Computed values

Within MACE-MPA-0 (machine-learned potential), SnO (Pmn21) (remark: doubtful: it includes the strain energy of another functional's geometry) is found to have an energy relative to the Cmc21 structure of -43.78 meV/atom.
ordered AlSe0.5S0.5 (P-6m2) was studied in PBE+D3(BJ), where its elastic constant C13 equals 9.61 GPa, its elastic constant C33 equals 37.44 GPa, its elastic constant C44 equals 8.65 GPa and its Poisson's ratio (Hill average) equals 0.251.
B2InN7Sc4 (Cm) (under biaxial strain of +1% in the (001) plane) was studied in PBE, where its volume equals 12.0 Å³/atom.
NiPtSi2 (Pmn2_1) was studied in PET-OMat-S (machine-learned potential), where its formation energy equals -0.55 eV/atom.
O6Pb2SbTa (Pmm2) was studied in rev-vdW-DF2, where its volume equals 16.3 Å³/atom.
Within PET-OMat-S (machine-learned potential), Hf2MoN4Zr (P3m1) (at 5 GPa) is found to have a volume of 11.5 Å³/atom.
As measured, HgSe (F-43m) has a volume of 28.15 Å³/atom (diffraction). zinc-blende HgSe (F-43m) was studied in r2SCAN, where its volume equals 29.7 Å³/atom.
YSc2GaN4 (R3m) was studied in PBEsol, where its electron effective mass equals 0.32 m_e.